{"formula": "orthorhombic Co₅CuSn₂", "sg": "Pmm2, orthorhombic", "xc": "PBEsol", "net magnetic moment μ [Bohr magnetons per atom]": 0.62}
{"formula": "trigonal Cd₃MnAs₂I₂", "sg": "P3m1, trigonal", "case": "+2% uniaxial strain parallel to [1-100]", "xc": "PBE", "net magnetic moment μ [Bohr magnetons per atom]": 0.62}
{"formula": "tetragonal La₂FeScO₆", "sg": "P4/mmm, tetragonal", "case": "constrained to the La₂FeAlO₆ lattice", "xc": "HSEsol", "net magnetic moment μ [Bohr magnetons per atom]": 0.19}
{"formula": "tetragonal Sr₂MnSnO₆", "sg": "P4/mmm, tetragonal", "xc": "PBE", "remark": "not the ground state", "net magnetic moment μ [Bohr magnetons per atom]": 0.30}
{"formula": "cubic GdRh₃B", "sg": "Pm-3m, cubic", "case": "-3.6% uniaxial strain parallel to [001]", "xc": "PBEsol", "net magnetic moment μ [Bohr magnetons per atom]": 1.40, "lab value": "unstrained GdRh3B (cubic perovskite, Pm-3m): saturation moment per atom = 1.374 μB (ceramic, 2 K, isothermal magnetisation)"}
{"formula": "hexagonal CaFeP", "sg": "P-6m2, hexagonal", "xc": "PBE", "net magnetic moment μ [Bohr magnetons per atom]": 0.59}
{"formula": "VSeTe", "sg": "P-6m2", "case": "P-6m2 order with 30% unlike pairs", "xc": "PBE+D3(BJ)", "net magnetic moment μ [Bohr magnetons per atom]": 0.27}
{"formula": "LaMnRuSi2", "sg": "I-4m2", "case": "-1.5% uniaxial strain along [100]", "xc": "PBEsol", "net magnetic moment μ [Bohr magnetons per atom]": 0.51}